{"compound": "B6As", "space_group": "R-3m", "system": "+0.75% shear deformation between [0001] and [11-20]", "method": "PBEsol", "theoretical bandgap energy [eV]": 2.55, "lab value": "unstrained B6As (R-3m): band gap 3.2 eV"}
{"compound": "Fe4TiSi3", "space_group": "P4/mmm", "system": "+2% biaxial strain in the (001) plane, other dimensions held", "method": "v2-sregTM", "theoretical bandgap energy [eV]": 0.00}
{"compound": "NbPt4S6Se4", "space_group": "P3m1", "system": "+1.6% uniaxial strain parallel to [11-20]", "method": "HSE06", "theoretical bandgap energy [eV]": 0.00}
{"compound": "SrHgGeSe4", "space_group": "Ama2", "system": "at a pressure of 3 GPa", "method": "r2SCAN+D3(BJ)", "theoretical bandgap energy [eV]": 1.29, "lab value": "SrHgGeSe4 (Ama2) at ambient pressure: band gap 2.42 eV (powder)"}
{"compound": "C8H7ClO2Ru", "space_group": "P-1", "system": "at a pressure of 2 GPa", "method": "LDA", "theoretical bandgap energy [eV]": 2.57}
{"compound": "L12 Mn3Ge", "space_group": "Pm-3m", "system": "+0.8% biaxial strain in the (111) plane", "method": "LAK", "theoretical bandgap energy [eV]": 0.00, "lab value": "unstrained Mn3Ge (phase not stated): band gap 0 eV (a metal, no gap)"}
{"compound": "CsUTiTe5", "space_group": "Pmma", "system": "(001)-plane biaxial strain: +1.6%", "method": "r2SCAN", "theoretical bandgap energy [eV]": 0.00}
{"compound": "Hf2AlC MAX phase", "method": "HSE06", "theoretical bandgap energy [eV]": 0.00}
{"compound": "B5P2As2Sb", "space_group": "R3m", "method": "HSEsol", "theoretical bandgap energy [eV]": 0.99}
{"compound": "FePd6Cu", "space_group": "P4/mmm", "method": "HSE06", "theoretical bandgap energy [eV]": 0.00}
{"compound": "CeLi2In", "space_group": "P4/mmm", "system": "+3% shear deformation between [001] and [100]", "method": "MS0", "theoretical bandgap energy [eV]": 0.00}
{"compound": "Ba2ScAuO6", "space_group": "Fm-3m", "method": "HSE06", "theoretical bandgap energy [eV]": 2.89}
{"compound": "GeSn2S3Se3", "space_group": "R3", "method": "TASK", "theoretical bandgap energy [eV]": 1.36}
{"compound": "Pd6AuAg", "space_group": "P4/mmm", "system": "constrained to the Pd6AuCu lattice", "method": "HISS+SOC", "theoretical bandgap energy [eV]": 0.00}
{"compound": "Ti2CoSi2", "space_group": "P4/mbm", "method": "PBEsol", "theoretical bandgap energy [eV]": 0.00}
{"compound": "Pb5Se4Te", "space_group": "R3m", "method": "AM05", "theoretical bandgap energy [eV]": 1.10}
{"compound": "HfZrSnS6", "space_group": "R-3", "system": "constrained to the HfZrSnSe6 lattice", "method": "rev-vdW-DF2", "theoretical bandgap energy [eV]": 0.36}
{"compound": "Ca2TiSnO6", "space_group": "Fm-3m", "method": "r2SCAN", "theoretical bandgap energy [eV]": 3.65}
{"compound": "W4Se5Te3", "space_group": "P3m1", "method": "HSE06", "theoretical bandgap energy [eV]": 0.35}
{"compound": "ScFeGe", "space_group": "I4/mmm", "system": "collinear AFM, moments changing sign from one (001) plane to the next", "method": "SOGGA11", "remark": "doubtful: the cell isn't fully relaxed", "theoretical bandgap energy [eV]": 0.00}
{"compound": "LiAg2PSe4", "space_group": "I-4", "method": "evGW0@r2SCAN", "theoretical bandgap energy [eV]": 2.16}
{"compound": "In3GaSe4", "space_group": "R3m", "system": "(0001) biaxial strain, ε_∥ = +2%, ε_⊥ = 0", "method": "r2SCAN-L", "theoretical bandgap energy [eV]": 0.48}
{"compound": "CoNi4Al5", "space_group": "P3m1", "system": "(0001)-plane biaxial strain: -3.6%", "method": "MN15-L", "theoretical bandgap energy [eV]": 0.00}
{"compound": "CaSnCl6", "space_group": "P312", "method": "mTASK", "theoretical bandgap energy [eV]": 4.10}
{"compound": "Ti3VO8", "space_group": "Immm", "system": "(100) biaxial strain, ε_∥ = +1.5%, ε_⊥ = 0", "method": "PBEsol", "theoretical bandgap energy [eV]": 0.00}
{"compound": "Sn2Hg2SeTe3", "space_group": "R-3m", "method": "HSE06", "theoretical bandgap energy [eV]": 0.00}
{"compound": "CdMnTe2", "space_group": "R3m", "method": "PBE0", "remark": "not the ground state", "theoretical bandgap energy [eV]": 2.13, "lab value": "CdMnTe2 (alloy, F-43m): band gap 2.2 eV (293 K, optical absorption edge)"}
{"compound": "Ag2FeCuP2O8", "space_group": "P-4", "system": "+3% uniaxial strain parallel to [001]", "method": "HSE06", "remark": "doubtful: it relaxed to a cell whose proportions differ from the given one's by over 8%", "theoretical bandgap energy [eV]": 1.41}
{"compound": "KZnCoH6", "space_group": "P312", "system": "constrained to the RbZnCoH6 lattice", "method": "HSEsol", "theoretical bandgap energy [eV]": 3.09}
{"compound": "La3YAu4Sn4", "space_group": "C2/m", "method": "HSE06", "theoretical bandgap energy [eV]": 0.00}
{"compound": "Al3BAs3Sb", "space_group": "Amm2", "method": "LAK", "theoretical bandgap energy [eV]": 1.29}
{"compound": "NbSnS2Se2", "space_group": "P-3m1", "system": "(0001) biaxial strain, ε_∥ = +1%, ε_⊥ = 0", "method": "v2-sregTM", "theoretical bandgap energy [eV]": 0.00}